Calculated properties

Task: estimate the HSE06 hybrid DFT result for rutile HfO2.
Answer: calculated direct band gap 5.63 eV
In the lab, HfO2 (monoclinic, P21/c) shows a smallest direct gap of 5.61 eV (powder, 300 K, diffuse reflectance).

Task: estimate the HSE06 hybrid DFT result for the tin molybdenum oxide SnMoO4 (P213).
Answer: calculated direct band gap 3.96 eV and calculated SOC-corrected band gap 3.92 eV

Task: estimate the HSE06 hybrid DFT result for InMgCaLiTe4 (I-4).
Answer: calculated direct band gap 2.70 eV and calculated SOC-corrected band gap 2.46 eV

Task: estimate the HSE06 hybrid DFT result for the lead hafnium oxide Pb3HfO8 (P2/c).
Answer: calculated direct band gap 1.47 eV

Task: estimate the HSE06 hybrid DFT result for wurtzite AlAs.
Answer: calculated direct band gap 2.53 eV
As measured, AlAs (zincblende, F-43m) has a smallest direct gap of 2.95 eV (300 K).

Task: estimate the HSE06 hybrid DFT result for monoclinic La2SiO5.
Answer: calculated direct band gap 6.31 eV

Q: What does r2SCANh give for the zinc vanadium oxide Zn2V2O7 (P-1) (no spin)?
A: The calculated direct band gap is 3.87 eV and the ρ_calc is 4.08 g cm⁻³.

Task: estimate the r2SCAN meta-GGA result for thoreaulite (Ta2SnO6).
Answer: calculated direct band gap 2.47 eV

Q: What does HSE06 hybrid DFT give for Al2MgLiSbTe3 (Cm)?
A: The calculated direct band gap is 2.22 eV and the calculated SOC-corrected band gap is 1.95 eV.

Task: estimate the HSE06 hybrid DFT result for LiHCO3 (P-1).
Answer: calculated direct band gap 7.60 eV

Q: What does r2SCAN+rVV10 give for TlSe-type TlS?
A: The calculated direct band gap is 1.18 eV.
As measured, TlS (TlS II, α-NaFeO2 type, R-3m) has an optical gap of 1.0 eV (298 K, high-pressure phase retained at ambient pressure, uncertainty 0.1 eV, optical absorption).

Q: What does r2SCAN+rVV10 give for the barium mercury telluride BaHgTe2 (Pa-3)?
A: The calculated direct band gap is 2.43 eV.

Task: estimate the HSE06 hybrid DFT result for Pb4B6O13 (I-43m).
Answer: calculated direct band gap 4.13 eV, calculated SOC-corrected band gap 3.69 eV, ρ_calc 6.77 g cm⁻³ and energy relative to competing phases 155 meV per atom

Q: What does HSE06 hybrid DFT give for the calcium zinc antimonide Ca2ZnSb2 (I-42d)?
A: The calculated direct band gap is 0.95 eV and the calculated SOC-corrected band gap is 0.33 eV.

Task: estimate the HSE06 hybrid DFT result for InSb3P6O24 (Pc).
Answer: calculated direct band gap 4.93 eV, calculated SOC-corrected band gap 4.94 eV, ρ_calc 3.99 g cm⁻³ and energy relative to competing phases -9 meV per atom

Task: estimate the r2SCANh result for the copper tantalum oxide CuTaO3 (Pnma).
Answer: calculated direct band gap 1.82 eV, ρ_calc 8.72 g cm⁻³ and energy relative to competing phases 96 meV per atom
Experiment gives CuTaO3 (R-3c) a band gap of 2.23 eV (powder, diffuse reflectance).